Calculated properties

- V₃Si₅Ge (space group C2): r2SCAN+rVV10 theoretical band gap 0.00 eV
- AlCa₄As (space group P4/mmm): HISS theoretical band gap 0.00 eV
- LaZnSi (space group P-6m2), +2% biaxial strain in the (0001) plane: hybrid DFT (HSE06) theoretical band gap 0.00 eV
- Mg2HgZnSe4 (space group I-42m): hybrid DFT (HSE06) theoretical band gap 2.09 eV
- TlSbF₆ (space group C2/m): hybrid DFT (HSE06) theoretical band gap 5.46 eV
- Al₄Ni₃Fe (space group P4/mmm): SCAN theoretical band gap 0.00 eV
- HfTi₂Sb (space group P4/mmm): DFT (r2SCAN) theoretical band gap 0.00 eV
- ordered Ba₀.₂₅Sr₀.₇₅O (space group Pm3̄m), external pressure of 8 GPa: hybrid DFT (HSE06) theoretical band gap 3.62 eV
- In2Ga2As3Sb (space group P3m1), at 1 GPa: BLYP theoretical band gap 0.00 eV
- ZrHfLa₂O₇ (space group Cm): DFT (PBEsol) theoretical band gap 4.09 eV
- Ca₂Sr₂Sb₂S (space group I4/mmm), with the lattice vectors of Sr₂Ca₂Bi₂S: hybrid DFT (HSE06) theoretical band gap 1.46 eV
- Al₂GaN₃ (space group I4/mmm), ε_biax = -0.8% in the (001) plane: GLLB-SC theoretical band gap 4.49 eV; vs lab value: Al2GaN3 (alloy, P63mc): band gap = 4.87 eV (film, optical transmittance and reflectance)